{"compound": "Sr4ZnAl", "space_group": "P4/mmm, #123", "method": "DFT-PBEsol", "remark": "without LO-TO splitting", "highest Γ-point phonon frequency [cm-1]": 188}
{"compound": "Ba2Cu3P", "space_group": "Pmm2", "method": "PET-OMat-S (machine-learned potential)", "remark": "without LO-TO splitting", "highest Γ-point phonon frequency [cm-1]": 277}
{"compound": "HfSnGe2O8", "space_group": "P2/m", "method": "DFT-PBEsol", "remark": "without LO-TO splitting", "highest Γ-point phonon frequency [cm-1]": 792}
{"compound": "BiGaF6", "space_group": "R-3, #148", "system": "biaxially strained by +1% in the (11-20) plane, cell otherwise fixed", "method": "PET-OMAD-S (machine-learned potential)", "remark": "without LO-TO splitting", "highest Γ-point phonon frequency [cm-1]": 576}
{"compound": "ZrWSi", "space_group": "Pnma, #62", "method": "PET-OMat-S (machine-learned potential)", "remark": "without LO-TO splitting", "highest Γ-point phonon frequency [cm-1]": 383}
{"compound": "Sn2PtSSe5", "space_group": "P3m1", "method": "optB88-vdW", "remark": "without LO-TO splitting", "highest Γ-point phonon frequency [cm-1]": 287}
{"compound": "cubic perovskite SrFeO3", "space_group": "Pm-3m, #221", "method": "DFT-PBEsol", "remark": "without LO-TO splitting", "highest Γ-point phonon frequency [cm-1]": 539, "lab value": "highest zone-centre phonon 559 cm⁻¹ (cubic perovskite, 300 K, far-infrared ellipsometry)"}
{"compound": "Sc2NiAl8", "space_group": "P4/mmm", "method": "DFT-PBEsol", "remark": "without LO-TO splitting", "highest Γ-point phonon frequency [cm-1]": 385}